Calculations on a Hf dopant on a Zr site (Hf_Zr) in ordered Zr₀.₅Ti₀.₅Si₂ [F222] (25% Hf-doped) with revTPSS yield an electronic density of states near the Fermi level (within about 0.4 eV) of 0.347 states/eV per atom.
Measurements on Cu5La (P6/mmm) find a formation enthalpy of -75.7 kJ/mol (298 K). With r2SCAN meta-GGA, we obtain for CaCu5-type Cu₅La a heat of formation of -0.1 eV/atom.
Calculations on a neutral vacant Si site (Va_Si) in high-temperature clinopyroxene CrLiO₆Si₂ (40-atom simulation cell) with r2SCAN meta-GGA yield a total spin moment per cell of 8 Bohr magnetons and a largest single-site spin moment (m_max) of 2.302 Bohr magnetons.
As measured, CdS (F-43m) has a volume of 24.81 Å³/atom (diffraction). Calculations on hawleyite (CdS) with Stillinger-Weber (force field) yield a mean atomic volume of 25 Å³ per atom.